Pt$_2$Re$_2$Se$_5$Te$_3$ (P3m1) was studied in r2SCAN+rVV10, where its total magnetic moment per atom equals 0.1 μB per atom. Within MACE-MPA-0 (machine-learned potential), Nb$_3$MoRu$_2$ (P4/mmm) (+1% biaxial strain in the (001) plane) is found to have a V/N of 17 Å³/atom. C$_2$H$_6$O$_6$ (P2$_1$/c) was studied in PET-MAD-S 1.6+D3(BJ) (machine-learned potential), where its V/N equals 8 Å³/atom. When it is measured, the volume is 8.73 Å³/atom (100 K, diffraction). YInAl2N4 (C2/m) was studied in r²SCAN, where its Voigt–Reuss–Hill shear modulus equals 122.5 GPa, its VRH Young's modulus equals 307.2 GPa, its ν$_H$ equals 0.254, its speed of sound (longitudinal, polycrystalline) equals 7.889 km/s and its transverse acoustic velocity v$_T$ in polycrystalline form equals 4.530 km/s. ReO3-type FeF$_3$ (Pm$\bar{3}$m) (spins parallel) was studied in OFR2, where its computed energy band gap equals 0.2 eV. Within r2SCAN+D3(BJ), C$_{11}$H$_{24}$Cl$_6$In$_2$Te$_2$ (P$\bar{1}$) is found to have a V/N of 13 Å³/atom. SrP$_6$ (Pm$\bar{3}$m) was studied in PBEsol, where its DOS near E$_F$ (about ±0.2 eV) equals 0.359 states/eV per atom, its elastic modulus C$_{11}$ equals 50.47 GPa, its elastic modulus C$_{12}$ equals 32.00 GPa and its elastic modulus C$_{44}$ equals -14.85 GPa. CuAgPtNiAl$_4$ (Pmmm) was studied in PBEsol, where its computed energy band gap equals 0.0 eV. Within OFR2, Ca2CrSbO6 (C2/m) is found to have a total magnetic moment per atom of 0.3 μB per atom. In experiments on Ca2CrSbO6 (P21/c), the saturation moment per atom is 0.236 μB (powder, 5 K, magnetometry). TiPt$_2$CoGe$_2$ (P$\bar{6}$m2) was studied in HSE06, where its computed energy band gap equals 0.0 eV. Within r²SCAN, CaO8P2Ti (C2/m, #12) is found to have an a-axis lattice constant of 7.984 Å, a unit cell dimension b of 5.230 Å, a length of lattice vector c of 7.006 Å, a density of 3.156 g cm⁻³, a mean nearest-neighbor separation of 1.628 Å and a conventional unit cell angle β of 91.73 °. Ni$_2$InSn$_3$ (P$\bar{4}$m2) was studied in r²SCAN, where its density equals 8.234 g cm⁻³ and its mean nearest-neighbor separation equals 2.676 Å.